Calculated properties

TM predicts that Ca2ZnO3 (No. 71) has an atomic volume of 13 A^3/atom. CHGNet 0.3.0+D3(BJ) (machine-learned potential) gives HfZr2S5Te (No. 1) (biaxially strained by -2% in the (001) plane) an atomic volume of 23 A^3/atom. DFT (r2SCAN) gives K2HgCl4 (No. 12) an atomic volume of 29 A^3/atom. In experiments on K2HgCl4 (Pnma), the volume is 30.60 Å³/atom (diffraction). DFT (PBEsol) gives BaZnGe2O6 (No. 148) an atomic volume of 14 A^3/atom. SevenNet-l3i5 (machine-learned potential) predicts that MoCr5 (No. 65) has an atomic volume of 12 A^3/atom. TPSS predicts that Si5C3 (No. 115) (P = 1.5 GPa) has an atomic volume of 12 A^3/atom. DFT (r2SCAN) predicts that BaTiO3 (No. 87) has an atomic volume of 15 A^3/atom. Experiment gives BaTiO3 (R3m) a volume of 12.85 Å³/atom (diffraction). r2SCAN+D3(BJ) predicts that Xe (No. 229) (P = 1 GPa) has an atomic volume of 52 A^3/atom.